DFT-PBEsol predicts that trirutile MgTa2O6 has a volume of 11.4 Å³/atom. As measured, it has a volume of 11.38 Å³/atom (diffraction).
DFT-PBEsol gives Ni5Pd3Si2Ge6 in Pm a volume of 13.9 Å³/atom.